DFT results

Compound  Symmetry  Case  Method  Calculated smallest direct gap [eV]  observed
K5CsS6  Amm2  -  DFT-r2SCAN  2.001  -
rutile GeO₂  P4₂/mnm, #136  uniaxial [100] strain of +1.6%, laterally clamped  GW (G0W0@PBEsol)  3.452  unstrained GeO2 (rutile, P42/mnm): band gap = 4.68 eV (10 K, optical absorption)
Rb₂CdF₂Cl₂  P4/mmm, #123  -  PBE0  6.107  -
tetragonal perovskite BaTiO₃  -  uniaxial [100] strain of +1%  DFT-PBEsol  2.175  unstrained BaTiO3 (tetragonal, P4mm): smallest direct gap = 3.13 eV (single crystal, 298 K, from k^2 extrapolation, optical absorption edge)
Sc₃In₂AlN₆  P3m1, #156  -  B3LYP  3.014  -
In₂CrO₆  P3̄1m, #162  -  DFT (LDA)  0.665  -
CdZn₄Se₅  I4̄m2, #119  uniaxial [110] strain of +0.8%  DFT-PBE  0.907  Cd0.2Zn0.8Se (alloy, zincblende, F-43m): band gap = 2.37 eV (film, 300 K, spectroscopic ellipsometry)
MgZnO2  Cm  +2.4% uniaxial strain along [010], other dimensions held  DFT-PBEsol  1.740  MgZnO2 (alloy, P63mc): band gap = 4.5 eV (film)
Y₂HfGeO₇  Cm, #8  uniaxial [010] strain of +1.6%  GW (G0W0@PBE)  6.214  -
Cs3AuSe  P63/mmc  -  DFT-r2SCAN  2.122  -
ilmenite NaSbO₃  R3̄, #148  under biaxial strain of +2.4% in the (0001) plane  PBE+SOC  2.451  unstrained NaSbO3 (ilmenite, R-3): band gap = 3.6 eV
ZrNBr  Pmmn, #59  -  DFT (LDA)  1.733  -